Simulation summary

* orthorhombic RuSi [No. 62], same cell size and shape as NiSi: hybrid DFT (HSE06) (remark: without LO-TO splitting) highest-frequency Γ mode without LO–TO splitting 467 cm⁻¹
* rhombohedral InAlN2 [No. 160]: evGW0@r2SCAN computed direct band gap 1.933 eV; vs experiment: Al0.5In0.5N (alloy, wurtzite, P63mc): optical gap 2.56 eV (film, sputtered on sapphire, degenerate n-type 10^20-10^21 cm-3, Burstein-Moss shifted)
* monoclinic Ag6Si [No. 12]: rev-vdW-DF2 (remark: doubtful: it includes the strain energy of another functional's geometry) formation energy from the elements 0.09 eV atom⁻¹
* tetragonal Zr8Sn3Ge [No. 107]: PET-OMat-S (machine-learned potential) aggregate shear-wave velocity V_S 2.138 km/s, θ_D from elastic constants 254.1 K
* La4Si3GeO14 [Pm]: r2SCAN+rVV10 formation energy from the elements -3.34 eV atom⁻¹
* hexagonal La2AuZnSi2 [No. 187]: DFT (LDA) near-Fermi-level density of states (DOS, window half-width ≈ 0.2 eV) 0.897 states/eV per atom
* orthorhombic Mg2SnGeN4 [No. 31], uniaxial ε_[100] = -1.5%, ε_⊥ = 0: hybrid DFT (HSE06) computed bandgap energy 2.86 eV
* orthorhombic Al3BP2As2 [No. 25]: DFT (LDA) bulk modulus B_0 94 GPa
* orthorhombic K2NaLiSSe [No. 25]: PET-OMAD-S (machine-learned potential) cell volume per atom 24.8 Å³/atom
* chalcopyrite MgSiP2: PBEsol on HSE06 bands + spin-orbit coupling orientation-averaged electron mobility at room temperature 496.9 cm²/(V s), basal-plane component of the electron mobility tensor at room temperature 530.4 cm²/(V s), electron mobility μ_e in the c direction at room temperature 429.7 cm²/(V s), electron mobility μ_e in the loading direction at room temperature 429.7 cm²/(V s), mean electron mobility transverse to the applied stress at room temperature 530.4 cm²/(V s), hole mobility at room temperature averaged over x, y and z 261.2 cm²/(V s)
* tetragonal Ta2Se [No. 129]: DFT (r2SCAN) (remark: doubtful) phonon-induced electrical resistivity parallel to the basal plane at room temperature 132.5 μΩ-cm, phonon contribution to the c-axis resistivity at room temperature 421.8 μΩ-cm, electron-phonon coupling parameter 2.004, mean free path l_e of conduction electrons at room temperature 1.928 nm; vs experiment: electron–phonon coupling constant 0.61 (layered tetragonal, tP6, ceramic, by McMillan's formula, heat capacity with McMillan equation)
* α-TeO2: DFT (PBEsol) formation energy from the elements -1.06 eV atom⁻¹; vs experiment: formation enthalpy -77.1 kcal/mol, or -1.11 eV/atom (298 K)